DFT results

Cu₄Au₂Te in P4/nmm / r2SCAN / density 11.82 g/cm³ / cohesive energy 3.55 eV/atom / states at Fermi level 0.28 per eV per atom
PdTi₇Si₁₆O₄₈ in P1 / r2SCANh / computed band gap with spin-orbit coupling 2.29 eV / density 3.29 g/cm³ / energy above competing phases 85 meV/atom
Mg3ZnTe4 in P-43m / r2SCAN+rVV10 / bulk modulus 41 GPa
BiZnF₇ (001) in Pmma / r2SCAN+rVV10 / semilocal ionisation energy 9.13 eV / semilocal electron affinity 7.49 eV
ZnV7O16 in Pm / r2SCAN / magnetic moment 0.21 μB per atom
lutetium oxyselenide (Lu₂O₂Se) in P6₃/mmc / r2SCAN+rVV10 / shear modulus 74 GPa / Young's modulus 186 GPa
Nd₂GeS in C2/c, point defect V_S×, S-rich / r2SCAN+rVV10 / formation energy 5.22 eV
Ti₅NbC₄ (001) in C2/m / r2SCAN / surface energy 2.26 J/m²
Pd12Cu3Sb4 in I-43d / r2SCAN / formation energy -0.29 eV per atom
BaTh(BO₃)₂ in R-3 / r2SCAN / formation energy -3.24 eV per atom
Li₂AcPt₃ in P6/mmm / r2SCAN / density 13.07 g/cm³ / energy above competing phases -50 meV/atom / cohesive energy 4.85 eV/atom / states at Fermi level 0.46 per eV per atom
CsPt₂Se₃ in R-3m / r2SCAN+rVV10 / bulk modulus 33 GPa
MgAl2O4 spinel in Fd-3m, (100) surface / r2SCAN+rVV10 (remark: may be polar) / surface energy 2.65 J/m²; vs observed: MgAl2O4 (spinel, Fd-3m): mean surface energy 1.8 J/m² (surface enthalpy, derived indirectly, oxide melt solution calorimetry)
Al₂SiO₄F₂ in Pnma / HSE06 / volume 9.6 Å³ per atom; vs observed: volume 9.60 Å³/atom (diffraction)
Ba₂SrH₄Cl₂ in I4/mmm / r2SCAN / shear modulus 22 GPa / Young's modulus 56 GPa
Sr₂Ni₂ScO₄Cl₂F in Cmcm / r2SCAN+rVV10 / electron effective mass 4.16 electron masses